Calculations on Al5SbSi2Te4 (C2/m) with r2SCAN+D4 yield a formation energy of -0.29 eV atom⁻¹.
Calculations on Na6Zr14N21 (P-3) with DFT (r2SCAN) yield a density ρ of 5.20 g/cc, a decomposition energy ΔE_d (compound minus competing phases) of 52 meV/atom, a cohesive energy (E_coh) of 6.11 eV atom⁻¹ and a DOS(E_F) of 0.29 per eV per atom.
With DFT (r2SCAN), we obtain for Na2Sn2W3O12 (I2_13) a density ρ of 4.95 g/cc, a decomposition energy ΔE_d (compound minus competing phases) of 70 meV/atom and a cohesive energy (E_coh) of 5.60 eV atom⁻¹.
With r2SCAN+rVV10, we obtain for Ag2HgSiSe4 (I-4) a density ρ of 6.20 g/cc, a decomposition energy ΔE_d (compound minus competing phases) of 20 meV/atom and a cohesive energy (E_coh) of 3.13 eV atom⁻¹.
With DFT (r2SCAN), we obtain for Ti6Cu8O3 (P-3) a density ρ of 6.92 g/cc, a cohesive energy (E_coh) of 4.90 eV atom⁻¹ and a DOS(E_F) of 0.695 per eV per atom.
With DFT (LDA), we obtain for GaSnSbO6 (P4_2nm) a G-modulus of 101 GPa and a Young modulus of 262 GPa.
With hybrid DFT (HSE06), we obtain for BaHfN2 (P2_1/c) a computed energy gap of 2.58 eV. Measurements on BaHfN2 (P4/nmm) find a band gap of 2.17 eV (polycrystal, optical absorption edge).
Calculations on TlBa4Mo5O20 (I4_1/a) with r2SCAN+U yield a density ρ of 5.28 g/cc and a decomposition energy ΔE_d (compound minus competing phases) of 25 meV/atom.
With r2SCAN+rVV10, we obtain for the (10-1) surface of Bi3SbS6 (P21/m) a surface energy σ of 0.34 J/m2.
Calculations on Pr8CoV3O16(AsO4)4 (Cm) with DFT (r2SCAN) yield a density ρ of 5.08 g/cc and a decomposition energy ΔE_d (compound minus competing phases) of 23 meV/atom.
Calculations on ZnInGa2As3Te (Pmn2_1) with r2SCAN+rVV10 yield an atomic volume of 25.2 A^3/atom.
With DFT (r2SCAN), we obtain for KSr3Ir6O19 (R3) a density ρ of 7.24 g/cc, a decomposition energy ΔE_d (compound minus competing phases) of 12 meV/atom, a cohesive energy (E_coh) of 4.97 eV atom⁻¹ and a DOS(E_F) of 0.21 per eV per atom.